AuTe2I [Pmma], biaxial ε∥ = -3%, (001) plane | GGA-PBEsol | length of lattice vector a: 12.02 Å | cell length b: 3.957 Å | unit-cell edge length c: 4.890 Å | D_calc: 8.267 g/cc | mean nearest-neighbour distance: 2.821 Å | shortest center-to-vertex distance in the I coordination polyhedron: 3.228 Å [measured: AuTe2I (Pmma): a = 12.579, b = 4.056, c = 4.741 Å (diffraction, on the paper's own axes)]
BaSb2O6 [P-31m], biaxial ε∥ = +1.2%, (0001) plane | GGA-PBE | length of lattice vector a: 5.455 Å | unit-cell edge length c: 5.781 Å | D_calc: 5.315 g/cc | mean nearest-neighbour distance: 2.115 Å | shortest center-to-vertex distance in the Ba coordination polyhedron: 2.746 Å | maximum first-shell bond length around barium: 2.746 Å [measured: unstrained BaSb2O6 (P-31m): a = 5.304, c = 5.76 Å (294 K, diffraction)]
Sr2RuZrO6 [P4/mmm], at 8 gigapascals | GGA-PBE | length of lattice vector a: 4.014 Å | unit-cell edge length c: 8.027 Å | D_calc: 5.951 g/cc | mean nearest-neighbour distance: 2.147 Å
Pt2Ni2SiGe3 [Pm] | GGA-PBEsol | length of lattice vector a: 5.446 Å | cell length b: 3.552 Å | unit-cell edge length c: 5.940 Å | D_calc: 10.89 g/cc | mean nearest-neighbour distance: 2.364 Å | conventional unit cell angle β: 90.17 degrees
Cd7Si [P4/mmm], +0.5% uniaxial strain along [001] | GGA-PBEsol (remark: doubtful: the k-mesh, or the interpolation on it, may be too coarse) | length of lattice vector a: 4.318 Å | unit-cell edge length c: 8.803 Å | mean nearest-neighbour distance: 3.053 Å | shortest center-to-vertex distance in the Si coordination polyhedron: 3.053 Å | maximum first-shell bond length around silicon: 3.057 Å
LuTaO4 [R-3m] | GGA-PBE | length of lattice vector a: 3.664 Å | unit-cell edge length c: 17.44 Å | D_calc: 10.31 g/cc | mean nearest-neighbour distance: 2.112 Å [measured: LuTaO4 (phase not stated): density 9.75 g/cm³]
Na2Cr2Al2O7 [Cc] | PBE+U | length of lattice vector a: 5.549 Å | cell length b: 9.248 Å | unit-cell edge length c: 14.01 Å | conventional unit cell angle β: 90.70 degrees
TiGa8 [I4/mmm] | GGA-PBE | length of lattice vector a: 9.003 Å | unit-cell edge length c: 3.916 Å | D_calc: 6.338 g/cc | mean nearest-neighbour distance: 2.851 Å
In4Ga3AlN8 [P-4], +1% biaxial strain in the (001) plane | GGA-PBEsol | length of lattice vector a: 4.776 Å | unit-cell edge length c: 9.296 Å | D_calc: 6.323 g/cc | mean nearest-neighbour distance: 1.997 Å | shortest center-to-vertex distance in the In coordination polyhedron: 2.142 Å | maximum first-shell bond length around indium: 2.157 Å
Co2TeO6 [P4_2/mnm] | PBE+U | length of lattice vector a: 4.569 Å | unit-cell edge length c: 9.220 Å
Zr2Fe3Ge [P6_3/mmc], uniaxially strained by +1% along [0001] | GGA-PBE | length of lattice vector a: 5.003 Å | unit-cell edge length c: 8.274 Å | D_calc: 7.826 g/cc | mean nearest-neighbour distance: 2.609 Å | shortest center-to-vertex distance in the Fe coordination polyhedron: 2.414 Å | maximum first-shell bond length around iron: 2.964 Å [measured: unstrained Zr2Fe3Ge (MgZn2 type, P63/mmc): a = 5.02, c = 8.169 Å]
NbMo7N8 [P3m1], uniaxially strained by -1% along [0001] | GGA-PBE | length of lattice vector a: 5.782 Å | unit-cell edge length c: 5.629 Å | D_calc: 8.934 g/cc | mean nearest-neighbour distance: 2.159 Å | shortest center-to-vertex distance in the Mo coordination polyhedron: 2.152 Å | maximum first-shell bond length around molybdenum: 2.213 Å